When 211 MAX phase Ti2AlC (biaxially strained by -1.5% in the (0001) plane) is calculated with DFT (PBEsol), the a-axis length is 2.992 Å, the cell length c is 13.73 Å, the mass per unit volume is 4.204 g cm⁻³, the mean NN distance is 2.272 Å, the distance from aluminum to the closest atom in its first coordination shell is 2.863 Å and the longest Al bond length in the first coordination shell is 2.992 Å. As measured, unstrained Ti2AlC (211 MAX phase, P63/mmc) has a density of 4.1 g/cm³. As measured, unstrained Ti2AlC (P63/mmc) has a = 3.04, c = 13.6 Å (powder, XRD).